At the HSE06 level, Li3CrO3H3 (space group R3, #146) shows a calculated band gap of 3.1 eV. According to PBEsol, BaAg2VTeS2Se (space group P1) has a calculated band gap of 0.0 eV. At the HSE06@PBE level, spinel Ge2SiN4 (-0.75% biaxial strain in the (001) plane) shows a calculated band gap of 2.9 eV. At the r²SCAN+rVV10 level, C10H8Br2F2N2Pt (space group P-1) (at 0.5 GPa) shows a calculated band gap of 2.4 eV. According to HSE06, Sn5Se2I6 (space group C2/m, #12) has a calculated band gap of 1.8 eV. According to AM05, AlB2-type TaB2 (space group P6/mmm, #191) (on the lattice of MoB2) has a calculated band gap of 0.0 eV. In the lab, unstrained TaB2 (P6/mmm) shows a band gap of 0 eV (metallic, no gap). According to HSE06, Ba2In2O5 (space group Ima2) (+0.5% biaxial strain in the (001) plane) has a calculated band gap of 2.2 eV. As measured, Ba2In2O5 (Ima2) has an optical gap of 2.94 eV (at an unstated temperature, by diffuse reflectance spectroscopy, on a polycrystal). According to HSEsol, fcc Ar (space group Fm-3m, #225) has a calculated band gap of 10.2 eV. Experimentally, Ar (Fm-3m) has a band gap of 14.16 eV (limit of the j=3/2 exciton series). According to HSE06, Ge4Sn4S2Te5Se (space group P2/m, #10) (-1.5% biaxial strain in the (001) plane) has a calculated band gap of 0.0 eV. According to r2SCAN, MgZnS2 (space group P3m1, #156) has a calculated band gap of 3.0 eV. According to r²SCANh, NaTaF6 (space group P42/mcm, #132) has a calculated band gap of 8.0 eV. At the MS-PBEl level, CrRu2Rh6 (space group C2/m, #12) (+2.4% biaxial strain in the (001) plane, other dimensions held) shows a calculated band gap of 0.0 eV. At the HSE06@PBE level, AlBN2 (space group P-4m2, #115) (+3% biaxial strain in the (110) plane, other dimensions held) shows a calculated band gap of 3.8 eV. At the r²SCANh level, X2-Y2SiO5 (space group C2/c) (+2% biaxial strain in the (001) plane, other dimensions held) shows a calculated band gap of 6.1 eV. Measurements on unstrained Y2SiO5 (C2/c) find an optical gap of 6.69 eV (8 K). According to PBEsol+SOC, LaCeCu2Ge2 (space group P-6m2, #187) has a calculated band gap of 0.0 eV. At the HSE06+D3(BJ) level, Bi4Se7S (space group Cm) (-2.4% uniaxial strain along [010]) shows a calculated band gap of 1.2 eV. At the HSE06 level, Ru2AgCu5 (space group P3m1) shows a calculated band gap of 0.0 eV. At the SOGGA11 level, Mo4NbN4 (space group I4/m, #87) shows a calculated band gap of 0.0 eV. According to PBE0@PBE, GaBN2 (space group Pmma, #51) has a calculated band gap of 4.4 eV. At the HSE06 level, SrTaH7 (space group P21/m, #11) (at 3 GPa) shows a calculated band gap of 2.4 eV. At the revTPSS level, BiInO3 (space group Pcca) shows a calculated band gap of 1.5 eV. At the HSE06+D3(BJ) level, Ga5Al3Te3Se5 (space group P3m1, #156) shows a calculated band gap of 1.3 eV. According to HSE06, Sc2Se3 (space group Pnma, #62) has a calculated band gap of 0.9 eV. Experimentally, Sc2Se3 (Fddd) has a band gap of 2.13 eV. According to r2SCAN, Hg3AlSn4 (space group Cmmm, #65) (on the lattice of In3AlSn4) has a calculated band gap of 0.0 eV. At the rev-vdW-DF2 level, CdPb2Br6 (space group R-3m, #166) shows a calculated band gap of 2.3 eV. At the HISS level, UBi2O6 (space group P-3m1) (+3% biaxial strain in the (0001) plane, other dimensions held) shows a calculated band gap of 3.5 eV. At the HSE06 level, SbTeSe3 (space group P21/m, #11) shows a calculated band gap of 0.0 eV. At the PBEsol level, Nb8Mn (space group I4/mmm) shows a calculated band gap of 0.0 eV. At the r2SCAN level, Co21Ga2B6 (space group Fm-3m, #225) (at 2 GPa) shows a calculated band gap of 0.0 eV. At the PBEsol level, SrCuMg2F8 (space group Cmmm) shows a calculated band gap of 0.2 eV. At the HSE06 level, SiGe4 (space group R-3m, #166) (at 4.5 GPa) shows a calculated band gap of 0.9 eV. In experiments on Ge0.8Si0.2 (alloy, Fd-3m) at ambient pressure, the band gap is 0.86 eV (single crystal). At the LDA level, AlInTe3 (space group R3m, #160) shows a calculated band gap of 0.5 eV.